DFT results

DFT (PBEsol) predicts that Au_Pd (site 2 of 2) in Pd-Ni-Ag-Sn compound Pd2NiAg3Sn2 (No. 6) (1-in-8 replacement) has a density of states within about 0.4 eV of the Fermi level of 0.475 states/eV per atom. DFT (PBEsol) gives the (010) face of Mg-Au-Zn compound MgAu3Zn4 (No. 12) (film 7.3 angstroms in thickness) a work function of 4.10 eV. r²SCAN+SOC gives Sc6ZnTe2 (scandium zinc telluride) (No. 189) a density of states within about 0.4 eV of the Fermi level of 1.034 states/eV per atom. HSE06 hybrid DFT predicts that the (100) surface of Cs2CaClI3 (Immm) (10.7 Å film) has a surface energy of 0.15 J/m2. HSE06 hybrid DFT gives S_Bi in La2AsBi (No. 166) (1-in-7 replacement) a substitution energy of -2.17 eV. DFT (PBEsol) gives Hf2Ti3Ge4 (hafnium titanium germanide) (No. 14) a volume of 16.4 Å³/atom. r²SCAN+rVV10 predicts that LaRhNiAl2 (P4/nmm) has a volume of 18.0 Å³/atom. r2SCAN meta-GGA predicts that SrZnOTe (No. 186) has a volume of 23.5 Å³/atom. r2SCAN meta-GGA gives D023 ZrAl3 (I4/mmm) a formation energy of -0.53 eV/atom. In experiments on it, the formation enthalpy is -196 kJ/mol (Knudsen effusion). r²SCAN+D3(BJ) gives a sheet of Ga6Se5S (Cm) (2 layers) a mean distance to the nearest neighbour of 2.418 Å, a height between the outermost atoms of 12.79 Å and a mean spacing of the layers of 7.992 Å. HSE12s predicts that a (10-10) film of Sc-Co-Al compound Sc2Co3Al (~9 Å thick, indexed on the ordered crystal's axes) has a density of states within about 0.2 eV of the Fermi level of 0.383 states/eV per atom, a spin polarisation near the Fermi level of 10.09 % and a largest spin moment on one atom of 2.012 μB. DFT (PBEsol) predicts that the (110) face of Li2ZnSi (lithium zinc silicide) (No. 216) (film 8.5 angstroms in thickness) has a calculated band gap of 0.00 eV.